Computed values

| Compound | Symmetry | Case | Theory | Remark | Result | lab value |
|---|---|---|---|---|---|---|
| AlSb | F-43m | (110) surface, 10.9 Å film | revPBE+D3 | - | electron affinity 4.15 eV | electron affinity = 3.6 eV ((110) face, photoelectric threshold minus the band gap) |
| Be2YNbSi2 | P-3m1, trigonal | neutral vacancy on the Be sublattice, 24-atom cell | PBEsol | - | density of states within about 0.4 eV of the Fermi level 0.284 states/eV per atom | - |
| W3S4Se2 | Cm | sheet, 2 layers | PBE+D3(BJ) | doubtful | ionization energy 4.62 eV | - |
| ordered Mg0.5Zn0.5Se | P-4m2, tetragonal | - | PET-MAD-S 1.6 (machine-learned potential) | - | energy of mixing from ZnSe and MgSe in the F-43m structure 16.47 meV/atom | - |
| Ca2InN | P2_1/m, monoclinic | - | LDA | - | density of states within about 0.4 eV of the Fermi level 0.277 states/eV per atom | - |
| Sn3SeTe2 | P-3m1 | neutral Sn vacancy (next to 6 Te), 24-atom cell, from the pure elements | PBEsol | doubtful | formation energy 0.80 eV | - |
| YPt2Si2 (100) surface | P4/nmm, tetragonal | 4.2 Å film | rev-vdW-DF2 | - | work function 4.55 eV | - |
| LaCuPt4 | Cmmm, orthorhombic | - | PET-OMat-S (machine-learned potential) | - | volume 18.3 Å³/atom | - |
| SnGe2N4 (010) surface | P2_1/m, monoclinic | 4.8 Å film | PBE | - | ionization energy 5.91 eV | - |
| ZrSnS4 | P3m1 | In substituting for Sn, 1 in 4 | LDA | doubtful: it includes the strain energy of another functional's geometry | substitution energy 0.74 eV | - |
| Sb2NbAsO10 | Amm2, orthorhombic | - | PBE | - | formation energy -1.42 eV/atom | - |
| CuZnS2 | Pmc2_1, orthorhombic | - | PBE | - | volume 19.0 Å³/atom | - |